{"compound": "RaO", "space_group": "No. 216", "method": "PBEsol", "polycrystalline transverse sound velocity [km/s]": 1.096, "θ_D from elastic constants [K]": 122.4}
{"compound": "Gd3NiAl3Ge2", "space_group": "P-62m", "method": "MACE-MPA-0 (machine-learned potential)", "Hill shear modulus [GPa]": 47.66, "Hill-averaged Young's modulus [GPa]": 119.2, "elastic tensor component C11 [GPa]": 120.1, "elastic tensor component C12 [GPa]": 58.14, "elastic tensor component C13 [GPa]": 50.22, "elastic tensor component C33 [GPa]": 162.8}
{"compound": "ordered SbGaS2.5Se0.5", "space_group": "No. 5", "method": "r2SCAN", "volume per atom [Å³ per atom]": 26}
{"compound": "wurtzite ZnTe", "space_group": "P63mc", "system": "-2% uniaxial strain along [11-20]", "expt.": "unstrained ZnTe (P63mc): volume 27.59 Å³/atom (diffraction)", "method": "AM05", "volume per atom [Å³ per atom]": 28}
{"compound": "V2PtNi3", "space_group": "No. 123", "method": "r2SCAN", "E_f [eV/atom]": -0.1}
{"compound": "Sn5C4O", "space_group": "No. 166", "method": "HSE06", "theoretical band gap E_g [eV]": 0.0}
{"compound": "L10 FeAu", "expt.": "FeAu (P4/mmm): ordered moment 2.5 μB (film, for Fe)", "method": "r²SCAN+SOC", "DOS near E_F (about ±0.2 eV) [states/eV per atom]": 0.584, "highest spin moment of any atom [μB]": 3.162, "max. abs. orbital moment on a single atom [μB]": 0.051}
{"compound": "C6H11AuCl2S3", "space_group": "No. 19", "system": "-1% uniaxial strain along [001]", "method": "rVV10", "m_e* [mₑ]": 1.71}
{"compound": "Mg2AsN3", "space_group": "No. 36", "system": "+2.25% shear strain between [100] and [001]", "method": "PBEsol", "absorption edge at α = 10 μm⁻¹ [eV]": 3.951, "589 nm reflectivity [%]": 16.70, "optical constant n at 589 nm": 2.382, "optical extinction coefficient at a wavelength of 589 nm": 0.000, "optical constant n at 193 nm": 2.195, "optical extinction coefficient at a wavelength of 193 nm": 1.349}
{"compound": "AgGaSe2", "space_group": "No. 156", "expt.": "AgGaSe2 (I-42d): formation enthalpy -239.4 kJ/mol (298 K, EMF)", "method": "PBEsol", "E_f [eV/atom]": -0.3}
{"compound": "Na5InF8", "space_group": "No. 82", "method": "r2SCAN", "m_e* [mₑ]": 0.64}
{"compound": "Pb2H6Zn", "space_group": "No. 14", "method": "rVV10", "m_e* [mₑ]": 0.34}
{"compound": "Be5Fe", "space_group": "No. 216", "system": "-1.5% uniaxial strain along [001]", "method": "LDA", "magnetic moment [μB per atom]": 0.2}
{"compound": "HfTiPt3Ni3", "space_group": "Fmmm", "system": "at 1.5 GPa", "method": "PET-MAD-S 1.6 (machine-learned potential)", "volume per atom [Å³ per atom]": 14}
{"compound": "HfW2Se8", "space_group": "P-3m1", "method": "HSE06+D3(BJ)", "remark": "doubtful", "m_e* [mₑ]": 0.57}
{"compound": "B2 Mo0.5W0.5", "space_group": "No. 221", "method": "HSE12s", "DOS near E_F (about ±0.2 eV) [states/eV per atom]": 0.417, "Fermi-surface average of v_F [10⁵ m/s]": 6.573}
{"compound": "TiW2Mn", "space_group": "No. 129", "system": "+2.4% biaxial strain in the (001) plane, other dimensions held", "method": "MGGAC", "589 nm reflectivity [%]": 55.14, "optical constant n at 589 nm": 4.158, "optical extinction coefficient at a wavelength of 589 nm": 3.236, "optical constant n at 193 nm": 1.116, "optical extinction coefficient at a wavelength of 193 nm": 2.954}
{"compound": "ZrCo2Al", "space_group": "No. 221", "method": "r2SCAN", "DOS near E_F (about ±0.4 eV) [states/eV per atom]": 0.431, "spin polarization near the Fermi level [%]": 34.48, "highest spin moment of any atom [μB]": 0.980}
{"compound": "Ti3W3C4", "space_group": "No. 156", "method": "HSE03", "volume per atom [Å³ per atom]": 12}
{"compound": "TiWIrCu", "space_group": "No. 6", "method": "r2SCAN", "theoretical band gap E_g [eV]": 0.0}
{"compound": "Co8Mn3FeGa4", "space_group": "No. 221", "method": "HSE06", "remark": "doubtful: it includes the strain energy of another functional's geometry", "E_f [eV/atom]": -0.2}
{"compound": "RbZnAuTe2", "space_group": "Cmme", "system": "+2.4% biaxial strain in the (010) plane", "method": "r2SCAN", "energy relative to the unstrained structure [meV per atom]": 3.541, "average in-plane normal stress (+ tensile, − compressive) [GPa]": 0.727}
{"compound": "HgMg2SeTe2", "space_group": "No. 21", "method": "MACE-MPA-0 (machine-learned potential)", "remark": "without LO-TO splitting", "maximum zone-center phonon frequency (no LO-TO splitting) [cm-1]": 283}
{"compound": "LuCo", "space_group": "No. 63", "method": "r2SCAN", "remark": "doubtful: the average over energy may be far from the value at the Fermi level itself, and can even change the other way", "DOS near E_F (about ±0.2 eV) [states/eV per atom]": 0.899}
{"compound": "Co2Ir3Al4", "space_group": "Pmmm", "method": "PBEsol+DMFT", "largest persistent d-electron local moment in the paramagnet [μB]": 1.730, "maximum equal-time d-shell moment [μB]": 1.957, "mass enhancement factor": 6.075}
{"compound": "β-TaNO", "space_group": "P21/c", "system": "at 15 GPa", "expt.": "TaNO (P21/c) at ambient pressure: band gap 2.4 eV (powder, diffuse reflectance)", "method": "r2SCAN", "theoretical band gap E_g [eV]": 2.3}
{"compound": "In3Al2P5", "space_group": "R3m", "method": "WC", "m_e* [mₑ]": 0.11}
{"compound": "In3PAs2", "space_group": "No. 119", "method": "LAK", "E_f [eV/atom]": -0.5}
{"compound": "Na2O", "space_group": "No. 227", "system": "+2% biaxial strain in the (111) plane", "expt.": "unstrained Na2O (Fm-3m): volume 14.25 Å³/atom (diffraction)", "method": "r²SCAN+D3(BJ)-ATM", "volume per atom [Å³ per atom]": 41}
{"compound": "Cs2CeCl6", "space_group": "No. 225", "expt.": "Cs2CeCl6 (P-3m1): volume 32.48 Å³/atom (diffraction)", "method": "PBEsol+U", "volume per atom [Å³ per atom]": 33}
{"compound": "IrCr2SbO8", "space_group": "No. 65", "system": "+1.5% uniaxial strain along [001]", "method": "LDA", "magnetic moment [μB per atom]": 0.3}
{"compound": "Hf3Pt", "space_group": "No. 63", "system": "on the lattice of Hf3Co", "method": "BEEF-vdW", "DOS near E_F (about ±0.2 eV) [states/eV per atom]": 1.087}